Task: estimate the r2SCAN result for Hg3Zn5S8 [Pm].
Answer: calculated largest gap near EF 1.158 eV and calculated HOMO-LUMO gap 1.158 eV

Task: estimate the HSE06 result for Ga2S2Te [I41md].
Answer: calculated largest gap near EF 3.055 eV and calculated HOMO-LUMO gap 3.055 eV

Task: estimate the HSE06 result for Se substituting for Ta in wolframite-type ScTaO4 [P2/c] (1 in 4).
Answer: calculated largest gap near EF 2.493 eV, calculated HOMO-LUMO gap 1.288 eV, M_tot per cell 1 μ_B and largest on-site spin moment 0.158 μ_B

Task: estimate the DD-r2SCANH result for Sr7H12Br2 [P-6].
Answer: calculated largest gap near EF 5.944 eV and calculated HOMO-LUMO gap 5.944 eV

Task: estimate the mTASK result for a nitrogen substitutional on carbon (N_C) in SrCF [C2/m] (1 out of 8).
Answer: calculated largest gap near EF 4.484 eV and calculated HOMO-LUMO gap 0.000 eV

Q: What does GW (G₀W₀@r2SCAN) give for a neutral vacancy on the tellurium sublattice (V_Te) (site 6 of 6) in Cd3HgZn2Te6 [P1] (simulation box of 36 atoms)?
A: The calculated largest gap near EF is 1.904 eV and the calculated HOMO-LUMO gap is 1.904 eV.

Q: What does HSE06 give for Cl substituting for O (2-fold site) in SrV3O7 [Pmmn] (1 in 28)?
A: The calculated largest gap near EF is 3.184 eV, the calculated HOMO-LUMO gap is 3.184 eV, the M_tot per cell is 13 μ_B and the largest on-site spin moment is 1.587 μ_B.

Q: What does HISS give for W substituting for Sn in Sr2SnO4 [Cmce] (1 in 4)?
A: The calculated largest gap near EF is 3.332 eV, the calculated HOMO-LUMO gap is 2.374 eV, the M_tot per cell is 2 μ_B and the largest on-site spin moment is 1.083 μ_B.
Measurements on undoped Sr2SnO4 (Cmce) find an optical gap of 4.6 eV (roughly, at an unstated temperature, by optical absorption).

Task: estimate the HSE06+D3(BJ) result for Sb12P2Se14Te7 [P1] (close pair).
Answer: calculated largest gap near EF 0.445 eV and calculated HOMO-LUMO gap 0.445 eV

Q: What does PBEsol+D3(BJ) give for BaP3 [P21/c]?
A: The calculated largest gap near EF is 1.312 eV and the calculated HOMO-LUMO gap is 1.312 eV.

Q: What does HSE06 give for Sb substituting for Se (5-fold site) in La4MnOSe6 [P63mc] (1 in 12)?
A: The calculated largest gap near EF is 1.104 eV, the calculated HOMO-LUMO gap is 0.588 eV, the M_tot per cell is 9 μ_B and the largest on-site spin moment is 4.418 μ_B.

Q: What does PBEsol give for K5SrNa2Ag4As4 [P1] (middle dopant–dopant configuration)?
A: The calculated largest gap near EF is 0.816 eV and the calculated HOMO-LUMO gap is 0.000 eV.

Q: What does DD-r2SCANH give for an indium substitutional on tin (In_Sn) in Sr2SnI6 [R-3m] (1 out of 4) (remark: doubtful)?
A: The calculated largest gap near EF is 1.202 eV and the M_tot per cell is 1 μ_B.

Task: estimate the r2SCAN result for Pb4Sn4SeTe7 [Cm] (remark: doubtful: the cell may not be fully relaxed).
Answer: calculated largest gap near EF 0.421 eV and calculated HOMO-LUMO gap 0.421 eV

Task: estimate the PBEsol+D3(BJ) result for AuCuSeS3 [P2_1/m].
Answer: calculated largest gap near EF 0.408 eV and calculated HOMO-LUMO gap 0.408 eV

Q: What does HLE16 give for O substituting for N in Zn4P6N12Se [I-43m] (1 in 24)?
A: The calculated largest gap near EF is 4.903 eV and the calculated HOMO-LUMO gap is 0.000 eV.

Q: What does BLYP give for Ti2PtPdGe2 [Pm]?
A: The calculated largest gap near EF is 0.837 eV and the calculated HOMO-LUMO gap is 0.837 eV.

Task: estimate the LDA result for AgHg2BS4 [Pmn2_1].
Answer: calculated largest gap near EF 0.701 eV and calculated HOMO-LUMO gap 0.701 eV

Task: estimate the HSE06 result for a selenium substitutional on tellurium (Se_Te) (next to 2 Mg and 2 Zn) in MgCdZnTe3 [Imm2] (1 out of 15).
Answer: calculated largest gap near EF 2.106 eV and calculated HOMO-LUMO gap 2.106 eV

Q: What does HISS give for a neutral H interstitial in Na3FeF6 [P21/c] (40-atom cell) (remark: doubtful)?
A: The calculated largest gap near EF is 1.920 eV.

Task: estimate the DSH result for RbBaBr3 [Pmmn].
Answer: calculated largest gap near EF 7.182 eV and calculated HOMO-LUMO gap 7.182 eV

Task: estimate the HISS result for a 2D form of MgPSe3.
Answer: calculated largest gap near EF 3.643 eV and calculated HOMO-LUMO gap 3.643 eV

Task: estimate the PBEsol result for a neutral Mn interstitial in BaMnS2O8 [R-3] (36-atom cell).
Answer: calculated largest gap near EF 0.560 eV

Q: What does r2SCAN+rVV10 give for a strontium substitutional on calcium (Sr_Ca) in Ca2CoTeO6 [P2_1/c] (1 out of 8)?
A: The calculated largest gap near EF is 1.278 eV and the calculated HOMO-LUMO gap is 1.278 eV.

Q: What does LDA give for a neutral vacancy on the boron sublattice (V_B) (site 2 of 6) in B8N3P4As [Pmm2] (simulation box of 64 atoms)?
A: The calculated largest gap near EF is 0.391 eV and the calculated HOMO-LUMO gap is 0.000 eV.

Q: What does HSEsol give for a neutral native cadmium interstitial (Cd_i) in Cd3Hg3S5Te [P3m1] (simulation box of 36 atoms)?
A: The calculated largest gap near EF is 0.487 eV and the calculated HOMO-LUMO gap is 0.487 eV.

Q: What does MGGAC give for an iron substitutional on zinc (Fe_Zn) in hexagonal ZnSe (25% Fe substitution)?
A: The calculated largest gap near EF is 0.290 eV.
Experimentally, undoped ZnSe (wurtzite, P63mc) has a band gap of 2.8 eV (0 K, direct).

Task: estimate the HSE06 result for an arsenic substitutional on sulfur (As_S) (site 5 of 8) in ordered Cd0.75Zn0.25S [P3m1] (1 out of 24).
Answer: calculated largest gap near EF 0.777 eV, calculated HOMO-LUMO gap 0.758 eV, M_tot per cell 1 μ_B and largest on-site spin moment 0.371 μ_B

Q: What does HSE06 give for a neutral vacancy on the sulfur sublattice (V_S) (next to 2 Cd and 4 Mg) in Mg2Cd2S3Se [Cmmm] (simulation box of 32 atoms)?
A: The calculated largest gap near EF is 1.422 eV and the calculated HOMO-LUMO gap is 1.422 eV.

Task: estimate the r2SCAN result for a neutral O interstitial in GaAl3N3P [Cm] (32-atom cell).
Answer: calculated largest gap near EF 0.362 eV and calculated HOMO-LUMO gap 0.362 eV

Q: What does HSE06 give for BaO [P4_2/mnm]?
A: The calculated largest gap near EF is 2.865 eV and the calculated HOMO-LUMO gap is 2.865 eV.
As measured, BaO (rocksalt, Fm-3m) has a band gap of 4.0 eV.

Q: What does WC give for TaNbO5 [P2/m]?
A: The calculated largest gap near EF is 1.694 eV and the calculated HOMO-LUMO gap is 1.694 eV.